Calculated properties

ordered Ba0.5Ca0.5Mg2Sb2 (P2/m) / rSCAN / atomic volume 31 Å3/atom
Fe2CrO4 (Imma) / DFT-PBEsol / atomic volume 10 Å3/atom
Ni3Sn2Bi2 (C2/m) / optB88-vdW / atomic volume 20 Å3/atom
In2Al5 (C2/m) / PET-OMAD-S (machine-learned potential) / atomic volume 19 Å3/atom
AlAg (C2/m), +1% biaxial strain in the (100) plane / DFT-PBE / atomic volume 17 Å3/atom [experimental value: unstrained AlAg (R-3m): volume 17.18 Å³/atom (diffraction)]
FeNi7 (Cmmm) / PET-OMat-S (machine-learned potential) / atomic volume 11 Å3/atom
Cu2InGaSe4 (I-4), +1.5% biaxial strain in the (100) plane / DFT-PBE / atomic volume 25 Å3/atom
ordered Sn0.25Si0.25Ge0.5 (P-4m2) / DFT-PBE / atomic volume 26 Å3/atom
Cu2FeGeTe4 (I-42m), at 4 GPa / DFT-PBEsol / atomic volume 25 Å3/atom
NaAgSe (Pmmm), at 15 GPa / DFT-PBEsol / atomic volume 21 Å3/atom
BaPbHf2O6 (P4/mmm) / SevenNet-0 (machine-learned potential) / atomic volume 15 Å3/atom
ordered Hf0.5Ti1.5NbN3 (P3m1) / DFT-PBEsol / atomic volume 10 Å3/atom